DFT results

Task: estimate the r²SCAN result for Au3PdNa2 [R-3m, rhombohedral].
Answer: compression modulus 86 GPa

Q: What does HSE06 give for Al6Cu5LiSi11P20Se4 [P1, triclinic]?
A: The computed minimum vertical gap between the valence and conduction bands is 2.12 eV, the computed E_g^SOC is 2.00 eV, the crystallographic density D_x is 3.18 g/cm^3 and the energy above the convex hull of competing phases is 39 meV/atom.

Q: What does evGW0 from r2SCAN give for In4S3 [Pnnm, orthorhombic]?
A: The evGW0 direct band gap is 1.40 eV.

Task: estimate the r²SCAN result for BaCaTaN3 [C2/c].
Answer: r2SCAN electron-phonon coupling constant λ at a doping of 0.05 electrons per atom 0.87, logarithmic average phonon frequency ω_log at a doping of 0.05 electrons per atom in r2SCAN 22.6 meV, r2SCAN superconducting transition temperature from anisotropic theory with 0.05 added electrons per atom 16.9 K and r2SCAN superconducting transition temperature at a doping of 0.05 electrons per atom 13.7 K

Task: estimate the r2SCAN's bands fitted to HSE06's (with spin-orbit coupling) result for Bi4Al2Ba3 [C2/c, monoclinic] (temperature: 900, bands: hse06, carriers: holes, doping: 19).
Answer: electronic band gap used (HSE06 hybrid functional, spin-orbit effects included) 0.32 eV

Q: What does r²SCAN give for BaCaNb2O6 [Pmn21]?
A: The V/N is 13.2 Å^3/atom.

Task: estimate the strained cells' stresses (r2SCAN) result for TaAu2CuTe4 [P31, trigonal].
Answer: longitudinal modulus used as AMSET input 56 GPa

Task: estimate the r2SCAN, from the Fermi surface result for TaC [P63/mmc, hexagonal].
Answer: average unscreened plasma frequency 3.05 eV
Experiment gives TaC (Fm-3m) a plasma energy of 7.9 eV (fit to optical phase data).

Q: What does strained cells' stresses (r2SCAN+rVV10) give for AcAs [Fm-3m, cubic] (temperature: 300, bands: hse06, carriers: electrons, doping: 19)?
A: The longitudinal modulus used as AMSET input is 122 GPa.

Q: What does r²SCAN give for SnMgAg2Te4 [I-4, tetragonal]?
A: The E_f is -0.39 eV/atom.

Task: estimate the HSEsol result for MgSi4C4 [R-3m, rhombohedral].
Answer: V/N 10.7 Å^3/atom

Task: estimate the Boltzmann equation in the hybrid HSE06 result for MgNi3O4 [I4/mmm] (remark: without scattering by spins).
Answer: anisotropy factor κ_lat(max)/κ_lat(min) at T = 300 K from the BTE with the HSE06 hybrid functional 1.01, lowest principal lattice thermal conductivity κ_lat at T = 300 K with the HSE06 hybrid functional 43.6 W m⁻¹ K⁻¹ and mean phonon thermal conductivity at 300 K from Boltzmann transport with the HSE06 hybrid functional 43.73 W m⁻¹ K⁻¹

Q: What does GGA-PBEsol give for V2CuO6 [Pbcn, orthorhombic]?
A: The E_f is -1.93 eV/atom.

Q: What does r2SCAN+rVV10 give for HgAsF6 [R-3, rhombohedral]?
A: The crystallographic density D_x is 5.67 g/cm^3, the energy above the convex hull of competing phases is 89 meV/atom and the cohesive energy is 3.15 eV/atom.

Q: What does HSE06 give for chalcopyrite SnBeP2?
A: The computed minimum vertical gap between the valence and conduction bands is 1.77 eV.

Task: estimate the r²SCAN result for a (11-20) slab of Zn5Ba [P6/mmm, hexagonal].
Answer: work function φ 3.30 eV